Computed values

rhombohedral BaTiO3, ε_[0001] = -1.5%, uniaxial / PBEsol0 / theoretical Eg^dir: 5.080 eV; vs measured: unstrained BaTiO3 (P4mm): smallest direct gap 3.05 eV (298 K, optical absorption)
ordered Si0.5Ge0.5 (P3m1), +3% (0001) biaxial strain / GFN1-xTB (tight binding) (remark: without LO-TO splitting) / highest-frequency Γ mode without LO–TO splitting: 394 cm⁻¹; vs measured: Si0.5Ge0.5 (diamond-type random alloy, Fd-3m): highest zone-centre phonon 490 cm⁻¹ (film, 300 K, Raman scattering)
delta-WN (P-6m2) / DFT-PBE / electronic density of states near the Fermi level (within about 0.2 eV): 0.522 states/eV per atom / average electron speed at the Fermi level: 6.943 10⁵ m/s
NdFeCoGe2 (I-4m2) / DFT-PBEsol / V/N: 16.0 Å³ per atom
TaNb2Ru9 (Cmmm) / PET-OMat-S (machine-learned potential) / lowest optical-branch frequency at the BZ center (negative for an imaginary mode): 72.60 cm⁻¹
Sn3C (P3m1) / TPSS (remark: doubtful) / V/N: 23.8 Å³ per atom
SrCo2P2 (I4/mmm) / DFT (r2SCAN) / electronic density of states near the Fermi level (within about 0.2 eV): 0.505 states/eV per atom / spin polarization near the Fermi level: 27.98 % / highest spin moment of any atom: 0.523 Bohr magnetons
Ni3Ag (Fm-3m) / DFT-PBE / formation energy: 0.28 eV atom⁻¹
Ta2O5 (Cmmm), -1.5% biaxial strain in (010), no Poisson relaxation / DFT (LDA) (remark: doubtful) / electron effective mass: 0.38 m_0
ordered Mg0.8Cd0.2O (Immm), under 2 GPa / SevenNet-l3i5+D3(BJ) (machine-learned potential) / V/N: 10.1 Å³ per atom
ordered Hf0.5Zr0.5S2 (P-4m2) / DFT-PBEsol / formation energy: -1.40 eV atom⁻¹
Pb2TiSnO6 (Fm-3m), uniaxially strained by +2% along [110], zero transverse strain / MACE-MPA-0 (machine-learned potential) / strain energy Es: 1.968 meV per atom / uniaxial tensile stress (negative in compression): 3.120 GPa
HfCoPdSi2 (I-4m2) / MACE-MPA-0 (machine-learned potential) / polycrystalline shear modulus in the Voigt-Reuss-Hill approximation: 70.69 GPa / Young's modulus E in the Hill approximation: 188.4 GPa / C11: 239.4 GPa / C12: 138.5 GPa / C13: 156.8 GPa / C33: 332.5 GPa
L12 Pt3Ag (Pm-3m), +0.5% biaxial strain in the (110) plane / DFT-PBEsol / mass density: 18.73 g/cc / mean nearest-neighbor separation: 2.772 Å / smallest first-neighbour distance of silver: 2.772 Å / maximum first-shell Ag–neighbour separation r_max: 2.800 Å / out-of-plane strain ε⊥ for the (110) orientation: -0.490 %
LiPSe2 (Cc) / DFT-PBE / theoretical Eg^dir: 0.962 eV
Si3GeSn2 (Imm2) / DFT (r2SCAN) / unit-cell parameter a: 4.099 Å / b-axis length: 4.129 Å / unit cell dimension c: 17.69 Å / mass density: 4.374 g/cc / mean nearest-neighbor separation: 2.481 Å / smallest first-neighbour distance of tin: 2.572 Å